{"formula": "MgYNS", "sg": "P4/mmm", "xc": "r2SCAN meta-GGA", "electron band mass [mₑ]": 0.34}
{"formula": "N1 Nb1 O2 Sr1", "sg": "P4mm, tetragonal", "expt.": "N1 Nb1 O2 Sr1 (alloy, I4/mcm): band gap 1.9 eV (optical absorption edge)", "xc": "DD-RSH-CAM", "computed direct band gap [eV]": 4.348}
{"formula": "diamond (carbon)", "expt.": "electronic permittivity 5.67 (diamond, square of refractive index, labelled sodium D line), refractive index 2.42 (diamond, at 514.5 nm); C (graphite, P63/mmc): size of the birefringence 0.5 (single crystal)", "xc": "r2SCAN+D4", "relative permittivity εr (electronic contribution, averaged over directions)": 5.771, "zero-frequency electronic refractive index (directional average)": 2.402, "birefringence Δn (ne − no)": 0.000}
{"formula": "Hg1 Li2 Si1 Te4", "sg": "I-42m, tetragonal", "xc": "r2SCAN meta-GGA", "remark": "doubtful", "mh* (harmonic average over directions) [mₑ]": 1.014}